DFT results

r2SCAN+rVV10 predicts that aragonite-type PbCO₃ ((001)-plane biaxial strain: +2%, cell clamped out of plane) has a reciprocal of the direction-averaged inverse hole effective mass of 1.681 m_0, a ΔE vs. the undeformed cell of 4.217 meV per atom and a direction-averaged in-plane stress σ_ip (positive for tension) of 2.889 GPa.
LDA gives hexagonal Ga1 N1 (space group P6̄m2) a cell volume per atom of 9.8 Å3/atom. As measured, Ga1 N1 (P63mc) has a volume of 11.52 Å³/atom (diffraction).